Computed values

Cr₄Se₄Cl₃F in R3m, rhombohedral
functional: r²SCAN
energy of formation: -1.28 eV/atom

CdNi₂F₆ in P4₂/mnm, tetragonal
functional: r2SCAN+U
largest atomic moment: 1.75 μB
magnetisation: 0.00 T
lead of parallel spins over the best other order: -23 meV per magnetic atom

ThMnPN in P4/nmm, tetragonal
functional: r2SCAN+rVV10
shear modulus: 53 GPa
Young's modulus: 132 GPa

YBiTe3 in R-3m
functional: r²SCAN
volume: 36.4 Å³/atom

CsCl-type KF
functional: HSE
computed band gap: 8.58 eV
lab value: KF (rock-salt, Fm-3m): band gap 11.0 eV (approximate)

RaGeF4 in Aem2
functional: r2SCAN+rVV10
volume: 17.1 Å³/atom

CaCoF₆ in R3̄, rhombohedral
functional: r2SCAN+U
energy of formation: -2.70 eV/atom

Fe₂RuAl₆ in C222, orthorhombic
functional: r²SCAN
largest atomic moment: 1.57 μB
magnetisation: 0.00 T
size of the spin polarisation at Fermi level: 0.0 %
lead of parallel spins over the best other order: -52 meV per magnetic atom

Ra₂AcSbO₆ in Fm3̄m, cubic
functional: r²SCAN
energy of formation: -2.76 eV/atom

Na₂PdC₂ in P3̄m1, trigonal
functional: r2SCAN+rVV10
shear modulus: 21.6 GPa
Young's modulus: 57 GPa

BaSrTi₂O₆ in Fm3̄m, cubic
functional: r²SCAN
density: 5.60 g/cm³
cohesive energy: 6.44 eV/atom

FeF₃ in Pm3̄m, cubic
functional: HSE
largest atomic moment: 4.11 μB
magnetisation: 0.00 T
lead of parallel spins over the best other order: -157 meV per magnetic atom
lab value: FeF3 (Fd-3m): ordered moment 3.32 μB (for Fe, by neutron scattering); FeF3 (R-3c): saturation magnetisation 0.004 T (300 K, weak ferromagnetic moment)

Ac₄BiO₄Br in Cm, monoclinic
functional: r2SCANh
net moment: 0.00 μB/atom

CoF₃ in I4/mcm, tetragonal, transition: Néel
functional: r2SCAN+U fit to orders
Curie-Weiss temperature by the fit to orders: -885 K
magnon bandwidth by the fit to orders: 103 meV
magnon speed by the fit to orders: 33.4 km/s

Pb2GeSiO6 in P-1
functional: r²SCAN
energy of formation: -1.92 eV/atom

TlSrPbTaO₆ in R3, rhombohedral
functional: DD-r2SCANH with spin-orbit coupling
excess of the least direct gap over the band gap by DD-r2SCANH: 0.03 eV

IrTeBr in Pnma, orthorhombic
functional: optB86b-vdW
net moment: 0.00 μB/atom

Eu₄Be₃Si₃F₂ in R3m, rhombohedral
functional: r²SCAN
energy of formation: -1.35 eV/atom

C₂Cl₆ in C2/m, monoclinic
functional: r2SCAN+rVV10
net moment: 0.00 μB/atom

KCu₂P in R3̄m, rhombohedral
functional: r²SCAN
density: 3.32 g/cm³
energy above competing phases: 78 meV/atom
cohesive energy: 3.25 eV/atom

BaCO₃ in R3m, rhombohedral
functional: r2SCAN+rVV10
density: 4.55 g/cm³
energy above competing phases: 18 meV/atom
cohesive energy: 6.17 eV/atom
lab value: BaCO3 (witherite, Pnma): density 4.3 g/cm³

CaLa₄As₂Te in I4/mcm, tetragonal
functional: GGA-PBE
net moment: 0.06 μB/atom

Zr₆FeZn₂ in P6̄2m, hexagonal
functional: GGA-PBEsol
density: 7.14 g/cm³
states at Fermi level: 1.16 per eV per atom

CdVO3 in Cmcm
functional: HSE
computed least direct gap: 3.34 eV